[vdW-DF-C09] rhombohedral BFO: cell volume per atom = 12.1 Å³/atom [experiment: volume = 12.48 Å³/atom (diffraction)]
[PBEsol] W4N3 in #139: cell volume per atom = 10.9 Å³/atom